## Ti6RuTe2 (P-62m)
PET-OMat-S (machine-learned potential) results
volume: 18.0 Å³ per atom

## InCsO2 (#166), in the unit cell of RbInO2
GW (G₀W₀@PBEsol) results
calculated band gap: 3.78 eV

## Fe2O5 (C2/m)
r²SCAN results
remark: not the ground state; doubtful
bulk modulus: 115 GPa

## Cd3AgLa2 (#187)
r²SCAN results
volume: 26.1 Å³ per atom

## PdCsO6Cl (#149)
r²SCAN results
formation energy: -0.19 eV per atom

## ZnSrNBr (#166)
r2SCAN+D3(BJ) results
electron effective mass: 0.20 electron masses

## Ti2CoAl3 (R-3m), at 4 GPa
optB88-vdW results
density of states within about 0.2 eV of the Fermi level: 1.013 states/eV per atom

## GaZnZr (#216)
rMS-RPBEl results
volume: 18.8 Å³ per atom

## MgHg3S4 (I-42m)
HSE06 results
calculated smallest direct gap: 1.337 eV

## Si7Ge9 (#156), uniaxial strain ∥ [0001]: +2.4%
GGA-PBEsol results
remark: without LO-TO splitting
highest zone-center phonon: 472 cm⁻¹

## LaCu2GaGe (I4mm)
HSE06 results
formation energy: -0.58 eV per atom

## V3IrGeSi3 (R3)
PET-OMat-S (machine-learned potential) results
elastic constant C44: 89.37 GPa
Poisson's ratio (Hill average): 0.277
longitudinal speed of sound in a polycrystal: 6.290 km/s
transverse speed of sound in a polycrystal: 3.492 km/s
elastic Debye temperature: 484.3 K

## YNa2SbO4 (#10)
HSE06 results
calculated smallest direct gap: 2.659 eV
hole mass (harmonic mean over directions): 0.931 m_e
shear modulus (Hill average): 48.45 GPa
Young's modulus (Hill average): 122.5 GPa
Poisson's ratio (Hill average): 0.264
longitudinal speed of sound in a polycrystal: 5.642 km/s

## Zn3Rh2La (#191)
HISS results
calculated band gap: 0.00 eV

## BeMgSe2 (#8)
GGA-PBEsol results
lowest optical phonon at the zone centre (negative if imaginary): 55.26 cm⁻¹

## wurtzite magnesium selenide (#186), +1% (0001) biaxial strain
GGA-PBEsol results
energy relative to the unstrained cell: 1.156 meV/atom
mean in-plane stress, positive in tension: 0.702 GPa

## SrZnO2 (strontium zinc oxide) (#152)
vdW-DF-cx results
volume: 15.3 Å³ per atom
experiment: SrZnO2 (Pnma): volume = 13.90 Å³/atom (diffraction)

## SnInAu2Sr (#44)
r²SCAN results
lowest optical phonon at the zone centre (negative if imaginary): 22.19 cm⁻¹

## TaSn3C (#221)
GGA-PBEsol results
calculated band gap: 0.00 eV

## MgAuCsTe2 (#67), -1.5% (010) biaxial strain
HSE06 results
lowest optical phonon at the zone centre (negative if imaginary): 15.72 cm⁻¹

## ZrFe4Si3 (#123)
GGA-PBEsol results
density of states within about 0.2 eV of the Fermi level: 0.365 states/eV per atom
shear modulus (Hill average): 122.0 GPa
Young's modulus (Hill average): 312.3 GPa
elastic constant C11: 396.2 GPa
elastic constant C12: 159.5 GPa
elastic constant C13: 160.4 GPa

## Au2VNb (#123)
LDA results
remark: doubtful: it includes the strain energy of another functional's geometry
energy of mixing from NbAu and VAu in the P4/mmm structure: 15.52 meV/atom

## V2SSe2Te (#156)
HSE06 results
density of states within about 0.2 eV of the Fermi level: 0.195 states/eV per atom
spin polarisation near the Fermi level: 55.86 %
largest spin moment on one atom: 1.756 μB

## GaLi3Ca2 (#8)
optB88-vdW results
density of states within about 0.2 eV of the Fermi level: 0.596 states/eV per atom

## AlW (#123), in the unit cell of TiAl
HSEsol results
remark: without LO-TO splitting
highest zone-center phonon: 341 cm⁻¹

## InRhNiHf (#216), in the unit cell of HfRuRhIn
GGA-PBEsol results
remark: without LO-TO splitting
highest zone-center phonon: 171 cm⁻¹

## TeS2 (R-3m), -2% biaxial strain in the (0001) plane
vdW-DF3-opt2 results
calculated band gap: 0.49 eV

## TiPtNi2 (Cmcm)
LAK results
calculated band gap: 0.00 eV

## Al3BN2Sb2 (#8)
r²SCAN results
volume: 16.0 Å³ per atom

## Sc3InGa2N6 (Pmmm)
r²SCAN results
volume: 11.1 Å³ per atom

## Hg2SeTe (#122)
GGA-PBEsol results
formation energy: -0.17 eV per atom

## NaAgLiRhH6 (F-43m)
RPA@r2SCAN results
formation energy: -0.16 eV per atom